Simulation summary

| formula | space group | case | method | remark | result | measured |
|---|---|---|---|---|---|---|
| LiNiO₂ | Fddd | - | DFT (LDA) | - | total magnetic moment per atom 0.00 Bohr magnetons per atom | - |
| Pb2HfTiO6 | P4mm | -0.8% biaxial strain in the (110) plane | DFT (PBEsol) | - | ε⊥ (normal to the (110) plane) 0.565 % | - |
| TaSnS₄ | - | 2D sheet | DFT (PBE) | - | WF 5.55 eV | - |
| SnGe₃Si₈ | P3m1 | - | DFT (PBE) | doubtful: it includes the strain energy of another functional's geometry | E_form 0.09 eV per atom | - |
| w-BN | P6₃mc | under biaxial strain of +1.5% in the (101̄0) plane | GFN1-xTB (tight binding) | - | mean atomic volume 6.1 Å³ per atom | unstrained BN (F-43m): volume 5.91 Å³/atom (diffraction) |
| LuTaO₄ | I4₁/amd | - | DFT (PBEsol) | - | C13 92.03 GPa; C33 274.4 GPa; C44 7.01 GPa; polycrystalline Poisson's ratio ν (Hill average) 0.412 | - |
| GeS | - | 2D sheet, in the GeSe lattice | PBE0@PBE | - | theoretical band gap 3.02 eV | - |
| cubic BiAlO₃ | - | R3̄m starting geometry | DFT (PBEsol) | - | mean atomic volume 10.6 Å³ per atom | - |
| ordered PbS₀.₂₅Se₀.₅Te₀.₂₅ | Pmm2 | at 1.5 gigapascals | DFT (PBEsol) | - | a-axis lattice constant 4.307 Å; cell length b 12.16 Å; lattice parameter c 4.314 Å; density 8.425 g/cm3; mean nearest-neighbor separation 2.963 Å; smallest first-neighbour distance of lead 2.892 Å | - |
| Ga₂NP | P6̄m2 | - | DFT (LDA) | - | average DOS within approximately ±0.2 eV of the Fermi level 0.053 states/eV per atom | - |
| InVO₄ | I4₁/a | - | PBE0 | - | theoretical band gap 3.90 eV | - |
| GeSiO4 | Cmmm | +0.8% biaxial strain in the (001) plane | PET-OMAD-S (machine-learned potential) | - | mean atomic volume 8.7 Å³ per atom | - |
| Mn₂PBr | P3m1 | - | rVV10 | - | mean atomic volume 22.4 Å³ per atom | - |
| GaGeInO₄ | R3m | - | DFT (r2SCAN) | - | theoretical band gap 1.57 eV | - |
| ZrHf2O6 | C222 | on the lattice of GeHf2O6 | DFT (PBEsol) | - | mean nearest-neighbor separation 1.895 Å; average of the 4 shortest interatomic distances from the Zr site 1.911 Å | - |
| Al₂AsBi | P3m1 | - | LDA+SOC | - | frequency of the lowest Γ-point optical mode (negative values denote imaginary frequencies) 41.85 1/cm | - |
| ScHf₂Nb | Pmm2 | under biaxial strain of -3% in the (001) plane, other dimensions fixed | DFT (PBEsol) | - | average DOS within approximately ±0.2 eV of the Fermi level 0.974 states/eV per atom; Fermi velocity averaged over the Fermi surface 2.890 10⁵ m/s; energy relative to the unstrained structure 32.47 meV per atom; mean in-plane stress σ∥ (positive = tensile) -8.632 GPa | - |
| ordered Hf₀.₂₅Zr₀.₇₅O₂ | Cmmm | - | PET-MAD-S 1.6 (machine-learned potential) | - | mean atomic volume 10.9 Å³ per atom | - |
| LaTiAl₂O₆ | P4/mmm | - | SevenNet-l3i5 (machine-learned potential) | - | C11 279.6 GPa; C12 192.9 GPa; C13 126.4 GPa; C33 318.7 GPa; C44 -134.6 GPa | - |
| TiGeSiN₄ | Pm | - | PET-OMAD-S+D3(BJ) (machine-learned potential) | - | frequency of the lowest Γ-point optical mode (negative values denote imaginary frequencies) 97.82 1/cm | - |
| ordered MoS₁.₅Se₀.₅ | Imm2 | under biaxial strain of -1.5% in the (001) plane | PBE+D3(BJ) | - | a-axis lattice constant 3.132 Å; cell length b 24.17 Å; lattice parameter c 5.528 Å; density 5.826 g/cm3; mean nearest-neighbor separation 2.412 Å; smallest first-neighbour distance of sulfur 2.390 Å | - |
| SrCa2MgPb2 | Pmn21 | - | PBE+D3(BJ) | - | theoretical band gap 0.00 eV | - |
| NbPtSi2 | P4/mmm | - | PET-OMat-S (machine-learned potential) | - | mean atomic volume 14.8 Å³ per atom | - |
| Ti2SiGeO8 | Imm2 | - | DFT (r2SCAN) | - | E_form -2.81 eV per atom | - |
| GeSc2Te4 | - | sheet, +2.4% uniaxial strain along a shortest lattice vector | SCAN | - | theoretical minimum vertical band gap 1.222 eV | - |
| PbSi5C6 | P3m1 | - | hybrid DFT (HSE06) | - | theoretical minimum vertical band gap 1.704 eV | - |
| ordered Sn₀.₂₅Ge₀.₇₅ | P6₃mc | - | GFN1-xTB (tight binding) | - | mean atomic volume 26.2 Å³ per atom | - |
| RbSnBr₃ | Pm3̄m | - | DFT (PBE) | - | E_form -1.27 eV per atom | - |
| BaPd₂P₂ | P4/mmm | - | DFT (r2SCAN) | - | average DOS within approximately ±0.2 eV of the Fermi level 0.257 states/eV per atom | - |
| CsTlCl3 | Fm-3m | +1% uniaxial strain along [110] | DFT (r2SCAN) | - | energy relative to the unstrained structure 0.079 meV per atom; uniaxial normal stress (compression negative) 0.121 GPa | - |
| NaZnAs | P4/nmm | under biaxial strain of +1.5% in the (001) plane | SevenNet-l3i5 (machine-learned potential) | without LO-TO splitting | highest optical phonon frequency at Γ 178 1/cm | - |
| TiSi₅C₆ | P3m1 | uniaxial strain ε = -0.5% along [112̄0] | PET-OMat-S (machine-learned potential) | - | energy relative to the unstrained structure 0.334 meV per atom; uniaxial normal stress (compression negative) -1.969 GPa | - |